ErTlSe2 (R-3m): theory against experiment

Lattice constant c
- calculated, DFT-PBEsol: 22.23 Å
- measured: 23.147 Å (powder XRD)
- measured: 23.2 Å (α-NaFeO2 type)

Lattice constant a
- calculated, DFT-PBEsol: 4.129 Å
- measured: 4.107 Å (powder XRD)
- measured: 4.17 Å (α-NaFeO2 type)